AlGa4B3P8 (Pmm2) by TASK => hole eff. mass (directional harmonic avg.) 0.265 m_e
Ruddlesden–Popper Ti2Sr3O7, -1.5% (110) biaxial strain by PET-OMat-S+D3(BJ) (machine-learned potential) => cell volume per atom 12.7 Å³/atom; vs observed: unstrained Ti2Sr3O7 (I4/mmm): volume = 12.92 Å³/atom (diffraction)